Task: estimate the GGA-PBEsol result for beta1-Cu3Al [Fm-3m] (uniaxial [111] strain of +0.75%).
Answer: mean atomic volume 12 Å³/atom

Task: estimate the HSE06 hybrid DFT result for As1 Hg2 P2 Pb2 Sb1 [C2].
Answer: mean atomic volume 30 Å³/atom

Task: estimate the r2SCAN meta-GGA result for Cu4 In1 Lu1 [F-43m] (+1.2% (001) biaxial strain).
Answer: mean atomic volume 15 Å³/atom

Task: estimate the r2SCAN+SOC result for Au1 Cu4 Hf1 [F-43m] (+2% (001) biaxial strain).
Answer: mean atomic volume 14 Å³/atom

Task: estimate the r2SCAN+D3(BJ) result for vacancy-ordered double perovskite Rb2SnCl6 (uniaxial [001] strain of -1%).
Answer: mean atomic volume 28 Å³/atom
In experiments on unstrained Rb2SnCl6 (Fm-3m), the volume is 28.94 Å³/atom (diffraction).

Task: estimate the r2SCAN meta-GGA result for Ag2 H3 Rb1 [Immm].
Answer: mean atomic volume 15 Å³/atom

Task: estimate the r2SCAN meta-GGA result for NbZn3Pt4 [I4/mmm].
Answer: mean atomic volume 15 Å³/atom

Task: estimate the mBEEF result for Cd3 Mg1 S4 [R3m] (-1.5% (10-10) biaxial strain).
Answer: mean atomic volume 25 Å³/atom

Q: What does DFT-LDA give for antifluorite K2S?
A: The mean atomic volume is 31 Å³/atom.
In the lab, it shows a volume of 33.65 Å³/atom (diffraction).

Task: estimate the r2SCAN meta-GGA result for Cd1 Cs1 Na1 S2 [P3m1].
Answer: mean atomic volume 29 Å³/atom

Task: estimate the r2SCAN+SOC result for Ge4 Ta1 V1 [C2/m].
Answer: mean atomic volume 15 Å³/atom

Q: What does GGA-PBEsol give for Cd2 Se1 Te4 Zn3 [R3m]?
A: The mean atomic volume is 29 Å³/atom.

Q: What does r2SCAN+D3(BJ)-ATM give for Hg2SiGePAs3 [P1]?
A: The mean atomic volume is 24 Å³/atom.

Task: estimate the optPBE-vdW result for Al1 As2 Ga1 [P3m1] (+1.5% (0001) biaxial strain).
Answer: mean atomic volume 24 Å³/atom

Task: estimate the r2SCAN meta-GGA result for Se2 Sr1 [C2/m].
Answer: mean atomic volume 28 Å³/atom

Q: What does HISS give for In2 Ni1 Pd1 Ti2 Zn2 [P-4m2]?
A: The mean atomic volume is 16 Å³/atom.